DFT results

PBE+D3(BJ) gives orthorhombic Ga2AlNP2 (Imm2) a volume per atom of 16.9 Å3/atom.
SevenNet-0+D3(BJ) (machine-learned potential) gives monoclinic Si4N4SO (Cm) a volume per atom of 12.4 Å3/atom.
PBEsol predicts that cubic cadmium indium sulfide has a volume per atom of 22.8 Å3/atom. In experiments on it, the volume is 22.48 Å³/atom (diffraction).
SevenNet-l3i5 (machine-learned potential) gives orthorhombic PtCu2Al (Cmmm) a volume per atom of 13.6 Å3/atom.
SevenNet-l3i5 (machine-learned potential) gives tetragonal Ta2N (ditantalum nitride) (I4_1/amd) a volume per atom of 13.6 Å3/atom.
vdW-DF2 gives rock-salt lead selenide a volume per atom of 33.6 Å3/atom. Experimentally, it has a volume of 28.71 Å³/atom (diffraction).
GFN1-xTB (tight binding) gives Mo2S3Se (Pmn21) (+3% biaxial strain in the (010) plane) (remark: doubtful: it relaxed to a cell whose proportions differ from the given one's by over 8%) a volume per atom of 19.4 Å3/atom.
SevenNet-l3i5 (machine-learned potential) predicts that BaCaZr2O6 (Pmm2) has a volume per atom of 15.1 Å3/atom.
PET-OMat-S (machine-learned potential) gives cubic Ni2ZnC (Fm-3m) a volume per atom of 10.2 Å3/atom.
r2SCAN gives cubic calcium manganite (at 7.5 GPa) a volume per atom of 10.0 Å3/atom.
PET-MAD-S 1.6+D3(BJ) (machine-learned potential) gives tellurium-I (-1.5% biaxial strain in the (10-10) plane) a volume per atom of 34.9 Å3/atom. In the lab, unstrained Te (P3121) shows a volume of 33.94 Å³/atom (diffraction).
PBE+D3(BJ) gives hexagonal WS3 (tungsten trisulfide) (P6/mmm) a volume per atom of 27.4 Å3/atom.
PBEsol predicts that hexagonal MoRh (P-6m2) has a volume per atom of 14.3 Å3/atom.
PBE gives monoclinic MgTiO3 (magnesium titanate) (C2/m) (+2% biaxial strain in the (001) plane) a volume per atom of 11.6 Å3/atom. When unstrained MgTiO3 (R-3) is measured, the volume is 10.25 Å³/atom (diffraction).
spline MEAM (force field) predicts that Si (Ia-3) has a volume per atom of 17.0 Å3/atom. In experiments on it, the volume is 18.26 Å³/atom (diffraction).
SevenNet-0 (machine-learned potential) predicts that high-temperature clinoenstatite (MgSiO3) (C2/c) has a volume per atom of 11.2 Å3/atom. Experiment gives MgSiO3 (Pbca) a volume of 10.40 Å³/atom (diffraction).
r2SCAN predicts that trigonal Mg2HgSTe2 (P3m1) has a volume per atom of 30.5 Å3/atom.
PET-OMat-S (machine-learned potential) predicts that monoclinic TaNbO5 (Pm) (+3% biaxial strain in the (001) plane) has a volume per atom of 14.9 Å3/atom.
MACE-MPA-0 (machine-learned potential) gives orthorhombic W2In2BC (Amm2) a volume per atom of 15.2 Å3/atom.
LDA predicts that orthorhombic ordered Sn0.5Ge0.5Se (Pmn2_1) (+2.4% biaxial strain in the (010) plane) has a volume per atom of 24.5 Å3/atom.
PBE+D3 predicts that rhombohedral BiSb7Te12 (R3m) (+1% biaxial strain in the (0001) plane) has a volume per atom of 33.3 Å3/atom.
PBE gives C15 MgZn2 a volume per atom of 16.7 Å3/atom. In experiments on MgZn2 (P63/mmc), the volume is 16.23 Å³/atom (diffraction).
PBEsol gives monoclinic ordered Ge0.375Si0.625 (Cm) a volume per atom of 20.9 Å3/atom.
rev-vdW-DF2 predicts that trigonal PbSi3C3Sn (P3m1) (-1.6% biaxial strain in the (0001) plane) has a volume per atom of 14.8 Å3/atom.